DFT results

Calculations on InGaO$_{3}$ (indium gallium oxide) (Pna2$_{1}$, no. 33) with LDA yield a volume of 10.3 Å³ per atom. As measured, InGaO3 (P63/mmc) has a volume of 11.42 Å³/atom (diffraction).
With PBEsol, we obtain for Zr$_{4}$C$_{2}$PCl$_{2}$ (P6$_{3}$/mmc, no. 194) a formation energy of -1.42 eV per atom.
With r²SCAN, we obtain for Ti$_{3}$GeN (Cmcm, no. 63) a net magnetic moment of 0.00 μB per atom.
Calculations on intermetallic TiPd$_{3}$Zn$_{2}$ (P2/m, no. 10) with r²SCAN yield a density of 9.52 g/cm³, an energy above competing phases of 62 meV/atom, a cohesive energy of 3.88 eV/atom and a states at Fermi level of 0.46 per eV per atom.
Calculations on MgBe$_{2}$N$_{2}$ (magnesium beryllium nitride) (P$\bar{3}$m1, no. 164) (face: (0 0 1)) with r²SCAN yield a mean surface energy of the equilibrium shape of 1.25 J/m², a share of the equilibrium shape on its main form of face of 88 %, a flatness of the equilibrium shape of 1, an elongation of the equilibrium shape of 1.07, a sphericity of the equilibrium shape of 0.84 and a formation energy of a 5 nm particle of -1.129 eV per atom.
Calculations on chalcopyrite CuInTe$_{2}$ with the study of doping limits (r2SCAN+rVV10, against HSE06's band edges) yield a p-type doping limit above the valence-band top of -0.32 eV and a n-type doping limit below the conduction-band bottom of 0.39 eV.
Calculations on the (011) facet of HoErOs$_{2}$B$_{4}$ (holmium erbium osmium boride) (P2$_{1}$/m, no. 11) with r2SCAN+rVV10 yield a surface energy of 2.60 J/m².
With r²SCAN, we obtain for intermetallic Zr$_{3}$Ni (Pnma, no. 62) a density of 6.85 g/cm³, an energy above competing phases of 27 meV/atom, a cohesive energy of 5.63 eV/atom and a states at Fermi level of 0.78 per eV per atom.
With an estimate of Ce³⁺'s light (PBEsol ΔSCF and a learned potential's force constants), we obtain for NaY3SiS7 (P63) an estimated Stokes shift of Ce³⁺ of 0.22 eV and an estimated width of each of Ce³⁺'s two emission bands at 300 K of 185 meV.
Calculations on Sn2S3 (R-3m) with r2SCAN+rVV10 yield a net magnetic moment of 0.00 μB per atom.
Calculations on Pr8V4O15(AsO4)4Se (P1) with r²SCAN yield a density of 5.09 g/cm³ and an energy above competing phases of 49 meV/atom.
With r2SCAN+rVV10, we obtain for IrIn31Sb32 (C2) a net magnetic moment of 0.00 μB per atom.
Calculations on a La$_{3}$CSb(101) slab (Pnma, no. 62) with r²SCAN yield a work function of 2.78 eV.
Calculations on ScW$_{6}$O$_{12}$ (scandium tungsten oxide) (R$\bar{3}$, no. 148) with r²SCAN yield a density of 9.60 g/cm³, a cohesive energy of 6.70 eV/atom and a states at Fermi level of 0.227 per eV per atom.
With r²SCAN, we obtain for ScFeCo (Imma) a shear modulus of 66 GPa and a Young's modulus of 169 GPa.
Calculations on a Na substitutional on Ca in olivine-type Ca$_{2}$SiS$_{4}$ with the study of a defect (r2SCAN+rVV10, against HSE06's band edges, with one trapped carrier's self-interaction removed) yield a defect's formation energy in mid-gap, under the growth that favours it of -0.17 eV.